{"formula": "C18H4F4N4S4", "sg": "P-1", "case": "at 2 GPa", "measured": "C18H4F4N4S4 (P-1) at ambient pressure: volume 12.15 Å³/atom (93 K, diffraction)", "xc": "HSE06+D3", "mean atomic volume [A^3/atom]": 11}
{"formula": "MnFe3", "sg": "P4/mmm, no. 123", "xc": "DFT-r2SCAN", "average DOS within approximately ±0.2 eV of the Fermi level [states/eV per atom]": 0.596, "mean magnitude of the group velocity on the Fermi surface [10⁵ m/s]": 3.264, "spin polarization ratio near the Fermi energy [%]": 27.68, "largest on-site spin moment [Bohr magnetons]": 2.548}
{"formula": "InPbIO6", "sg": "P312, no. 149", "xc": "r2SCAN+rVV10", "hole eff. mass (directional harmonic avg.) [m_e]": 0.650}
{"formula": "Sc3Au2Zn4", "sg": "C2/m", "xc": "DFT-PBEsol", "mean atomic volume [A^3/atom]": 17}
{"formula": "L12 TiPd3", "case": "+2.4% biaxial (111) strain at constant perpendicular cell length", "xc": "SevenNet-l3i5 (machine-learned potential)", "lowest zone-center optical phonon frequency (negative if imaginary) [cm⁻¹]": -69.73}
{"formula": "Co5Ni3Pt2", "sg": "Amm2, no. 38", "xc": "SevenNet-l3i5 (machine-learned potential)", "mean atomic volume [A^3/atom]": 12}
{"formula": "Cu2SnTe3", "sg": "Imm2, no. 44", "case": "external pressure of 1 GPa", "xc": "r2SCAN+D3(BJ)", "average DOS within approximately ±0.2 eV of the Fermi level [states/eV per atom]": 0.080}
{"formula": "Mn3Fe3Pt2Ni4", "sg": "P2/m, no. 10", "xc": "DFT-PBEsol", "average DOS within approximately ±0.4 eV of the Fermi level [states/eV per atom]": 0.911, "spin polarization ratio near the Fermi energy [%]": -20.98, "largest on-site spin moment [Bohr magnetons]": 3.285}
{"formula": "AlN", "sg": "P63/mmc, no. 194", "measured": "AlN (P63mc): volume 10.43 Å³/atom (diffraction)", "xc": "rev-vdW-DF2", "mean atomic volume [A^3/atom]": 15}
{"formula": "TiV3Rh12", "sg": "Im-3m, no. 229", "xc": "PET-MAD-S 1.6 (machine-learned potential)", "bulk modulus [GPa]": 233}
{"formula": "PdNiSi", "sg": "P4/nmm, no. 129", "xc": "DFT-PBEsol", "average DOS within approximately ±0.2 eV of the Fermi level [states/eV per atom]": 0.136, "Hill-averaged shear modulus GH [GPa]": 77.49, "modulus of elasticity (Hill average) [GPa]": 206.9, "elastic stiffness constant C11 [GPa]": 263.0, "elastic stiffness constant C12 [GPa]": 187.2, "elastic stiffness constant C13 [GPa]": 154.8}
{"formula": "FeCo", "sg": "R-3m, no. 166", "measured": "FeCo (Pm-3m): volume 11.66 Å³/atom (diffraction)", "xc": "rMS-RPBEl", "mean atomic volume [A^3/atom]": 11}
{"formula": "Cr2AgS4", "sg": "Fd-3m", "case": "spins parallel", "xc": "DFT-PBEsol", "net spin moment [μB per atom]": 0.7}
{"formula": "orthorhombic TiNiSi", "case": "+1% [100] uniaxial strain", "measured": "unstrained TiNiSi (Pnma): volume 13.19 Å³/atom (diffraction)", "xc": "CHGNet 0.3.0 (machine-learned potential)", "mean atomic volume [A^3/atom]": 13}
{"formula": "Bi2O2S", "sg": "Pnnm", "xc": "DFT-PBEsol", "mean atomic volume [A^3/atom]": 17}
{"formula": "Sr12Ag2TlIn", "sg": "Cmmm", "xc": "DFT-HSE06", "remark": "doubtful: it includes the strain energy of another functional's geometry", "ΔHf [eV/atom]": -0.2}